Calculated properties

With SCAN+rVV10, we obtain for GdSbO4 (P2/c, monoclinic) a largest spin moment on one atom of 6.831 μB. With r2SCAN, we obtain for ScZnGaO4 (R3m) (+1.2% biaxial strain in the (0001) plane) a volume of 11.5 Å³/atom. With PET-OMat-S (machine-learned potential), we obtain for Nb5VCoAu (Pmm2, orthorhombic) a formation energy of -0.02 eV/atom. Calculations on Cu3VSe4 (Imm2, orthorhombic) with PBEsol yield a formation energy of -0.32 eV/atom. Calculations on Pb2Cd3SnS6 (P3m1) with PBEsol yield a shear modulus (Hill average) of 31.15 GPa, a Young's modulus (Hill average) of 81.56 GPa, an elastic constant C11 of 108.9 GPa, an elastic constant C12 of 49.89 GPa and an elastic constant C13 of 54.72 GPa. With r2SCAN, we obtain for Mg3P2O8 (Cmce, orthorhombic) (biaxial ε_∥ = -1%, (001) plane) a volume of 9.6 Å³/atom. As measured, unstrained Mg3P2O8 (P21/c) has a volume of 12.18 Å³/atom (diffraction). With HSE06, we obtain for Ta3Co7FeAl (P3m1) a volume of 13.3 Å³/atom. Calculations on AgHgPS4 (I-4, tetragonal) with r2SCAN yield a hole mass (harmonic mean over directions) of 0.663 m_e.